First-principles data

ordered GaP0.625Sb0.375 in Pm, Ga_P^{0} defect (site 4 of 5), 32-atom host supercell, chemical potentials taken from the elemental phases by DFT-r2SCAN (remark: doubtful) → formation energy E_f 1.98 eV
Ti2Cr2GaS8 in Imm2, P substituting for S (next to 2 Cr, 1 Ga and 1 Ti), 1 in 16 by DFT-r2SCAN → substitutional energy 1.49 eV
RbNa2TaSe4 in I-42m, (100) face, film thickness 7.5 Å by DFT-PBEsol → surface energy per unit area 0.17 J/m2
ScSbSeTe2, As_Se defect in a sheet, 1 out of 4 by r2SCAN+rVV10 → computed widest DOS gap near the Fermi level EF 0.903 eV, computed highest occupied to lowest unoccupied eigenvalue gap 0.000 eV
MgRh2NiC in P4/mmm by DFT (LDA) → average DOS within approximately ±0.4 eV of the Fermi level 0.417 states/eV per atom
Mg3Zn3S4Se2 in P3m1, Sb_Zn defect (site 2 of 3), 1 out of 12 by r2SCAN+D3(BJ) → total spin moment per cell 1 μB, largest local magnetic moment (spin contribution) 0.329 μB
PdSn in P63/mmc, (11-20) face, film thickness 8.1 Å by DFT-HSE06 (remark: doubtful: it includes the strain energy of another functional's geometry) → surface energy per unit area 1.09 J/m2
Sn2PtSe6 in C2/m, atomically thin sheet, 2 monolayers by DFT (LDA) → computed band gap 0.80 eV
Y4Au3Zn in P4/mmm by r2SCAN+rVV10 → atomic volume 22.6 Å³/atom
RhSi3As2 in P1, Ir_Rh defect (site 1 of 2), 1 out of 6 by DFT-HSE06 → computed widest DOS gap near the Fermi level EF 1.001 eV, computed highest occupied to lowest unoccupied eigenvalue gap 1.001 eV
Y3Zr2N4 in P-3m1, W_Zr defect, 1 out of 8 by DFT-r2SCAN → average DOS within approximately ±0.4 eV of the Fermi level 0.372 states/eV per atom
Na2Li2NpO5 in Cm by DFT-PBEsol → shortest interatomic distance 1.976 Å
Ni5Cu in P4/mmm, (101) face, film thickness 7.2 Å by DFT (LDA) → net magnetization 0.51 μB/atom
Ba3Ge4 in Cmmm, Ge_i^{0} defect, 28-site supercell by DFT (LDA) → computed highest occupied to lowest unoccupied eigenvalue gap 0.000 eV
beta-AgAlO2 by RS-DDH → computed widest DOS gap near the Fermi level EF 3.200 eV, computed highest occupied to lowest unoccupied eigenvalue gap 3.200 eV [expt.: band gap = 2.95 eV (powder)]
PtSSe in C2/m, atomically thin sheet, 4 monolayers by BEEF-vdW → computed direct gap Eg,dir 0.799 eV
ZnSnAsSb in Cc by optB86b-vdW (remark: doubtful: it includes the strain energy of another functional's geometry) → formation enthalpy -0.07 eV atom⁻¹
Ag6Cu in R-3m, (11-20) surface, 7.1 Å film by WC → average DOS within approximately ±0.2 eV of the Fermi level 0.284 states/eV per atom
MgLaSn in I4/mmm by DFT-r2SCAN → cell length a 4.581 Å, unit cell dimension c 16.58 Å
KInH in R-3m, Vac_K^{0} defect, 24-site supercell by DFT-r2SCAN → average outward displacement of the defect's nearest neighbors 0.136 Å, largest atomic shift in the host crystal 0.195 Å
HfTa3Nb2N6 in P3m1, Vac_Nb^{0} defect (site 2 of 2), 48-site supercell by BEEF-vdW → average DOS within approximately ±0.4 eV of the Fermi level 0.283 states/eV per atom
MgY2Al in P4/mmm, Ga substituting for Al, 1 in 8 by HSE03 → average DOS within approximately ±0.4 eV of the Fermi level 0.603 states/eV per atom
Ni3Te2Se4 in C2/m, (110) face, film thickness 3.6 Å by DFT-r2SCAN (remark: doubtful: the average over energy may be far from the value at the Fermi level itself, and can even change the other way) → average DOS within approximately ±0.2 eV of the Fermi level 0.536 states/eV per atom
Sr2Ni4GeSi in P-3m1 by HISS → computed band gap 0.00 eV